Simulation summary

r2SCAN predicts that PdNbO4 [P21/c] has a density of 6.20 g/cm³, an energy above competing phases of 92 meV/atom and a cohesive energy of 5.45 eV/atom. r²SCAN+rVV10 gives Si3N4 [I-42m] a volume of 10.1 Å³ per atom. When Si3N4 (P63/m) is measured, the volume is 10.40 Å³/atom (295 K, diffraction). r2SCAN predicts that Ga2MoO6 [Pbcn] has a net magnetic moment of 0.00 μB per atom. spin-polarised G₀W₀@r²SCAN gives Co2O3 [I-4m2] (start: r²SCAN) a margin from the conduction edge up to the lowest empty d level by G0W0 from r2SCAN of 0.00 eV.